DFT results

## Al5P3As2 (space group I-4m2)
LDA results
volume: 20.9 Å³ per atom

## CaZn3O4 (space group #121), +1% uniaxial strain parallel to [100]
LDA results
computed band gap: 1.72 eV

## Cd3S2Se (space group R3)
r²SCAN results
formation energy: -0.78 eV per atom

## TiVSi2 (space group #65)
LAK results
remark: doubtful: it includes the strain energy of another functional's geometry
formation energy: -0.33 eV per atom

## YSe2VO8 (space group #39)
PBE+U results
volume: 13.6 Å³ per atom
measured: volume = 12.89 Å³/atom (298 K, diffraction)

## SrFeO2 (space group #123)
r²SCAN results
magnetic moment: 1.00 μB per atom

## ordered In0.5Ga0.5S (space group #160)
PBE+D3(BJ) results
hole mass (harmonic mean over directions): 0.315 m_e
shear modulus (Hill average): 20.16 GPa
Young's modulus (Hill average): 49.89 GPa
elastic constant C11: 90.19 GPa
elastic constant C12: 25.94 GPa

## CaBi2 (space group #63)
MACE-MPA-0 (machine-learned potential) results
volume: 32.0 Å³ per atom
measured: volume = 30.82 Å³/atom (diffraction)

## Pt2Cu3Al5 (space group #123)
PBE results
volume: 14.0 Å³ per atom

## Ag (space group #139)
r²SCAN results
volume: 17.5 Å³ per atom
measured: Ag (Fm-3m): volume = 17.05 Å³/atom (293 K, diffraction)

## RhO2 (space group I41/amd)
MACE-MPA-0 (machine-learned potential) results
formation energy: -0.74 eV per atom
measured: RhO2 (P42/mnm): formation enthalpy = -244.9 kJ/mol (powder, 298.15 K, solid-state EMF cell)

## CdI2, freestanding sheet
HSE06 results
ionization energy: 7.15 eV

## GdIn (space group #221)
r²SCAN results
remark: doubtful
density of states within about 0.2 eV of the Fermi level: 0.645 states/eV per atom
spin polarisation near the Fermi level: 24.15 %

## MnFe2Co (space group #10), +1% (001) biaxial strain
PBE results
magnetic moment: 2.05 μB per atom

## Co5Mo3 (space group #155), in the W5Mo3 lattice
LDA results
magnetic moment: 0.29 μB per atom

## GeSSe (space group P1)
PET-OMat-S+D3(BJ) (machine-learned potential) results
shear modulus (Hill average): 16.51 GPa
Young's modulus (Hill average): 39.69 GPa
highest zone-centre vibration of the computed cell: 377.0 cm⁻¹
energy relative to the I212121 order: 1.956 meV/atom

## WS2, freestanding sheet, +0.5% uniaxial strain along the shortest lattice vector
HSE06 results
ionization energy: 6.10 eV

## Co2PtNiGe8 (space group #12)
r²SCAN results
lattice constant a: 13.42 Å
lattice constant b: 4.036 Å
lattice constant c: 6.998 Å
density: 8.464 g/cm³
mean distance to the nearest neighbour: 2.430 Å
β of the conventional cell: 99.60 °

## TiSiC2 (space group #186)
PET-MAD-S 1.6+D3(BJ) (machine-learned potential) results
shear modulus (Hill average): 93.38 GPa
Young's modulus (Hill average): 240.1 GPa
elastic constant C11: 344.9 GPa
elastic constant C12: 115.5 GPa
elastic constant C13: 124.0 GPa
elastic constant C33: 271.6 GPa

## TiWNiCu (space group #99)
PBEsol results
formation energy: 0.01 eV per atom

## GeZn3O4 (space group #123)
MACE-MPA-0 (machine-learned potential) results
elastic constant C44: 39.08 GPa

## ordered Al0.5In1.5O3 (space group #146), -1.6% (11-20) biaxial strain
PBE results
energy relative to the unstrained cell: 5.521 meV/atom
mean in-plane stress, positive in tension: -4.450 GPa

## Sn2Si4CGe5 (space group #8)
PET-MAD-S 1.6 (machine-learned potential) results
shear modulus (Hill average): 43.57 GPa
Young's modulus (Hill average): 109.8 GPa
Poisson's ratio (Hill average): 0.260
Vickers hardness (empirical estimate): 6.580 GPa
longitudinal speed of sound in a polycrystal: 5.350 km/s
transverse speed of sound in a polycrystal: 3.045 km/s

## cubic perovskite CaHfO3, under 1.5 GPa
PBEsol results
computed smallest direct gap: 3.901 eV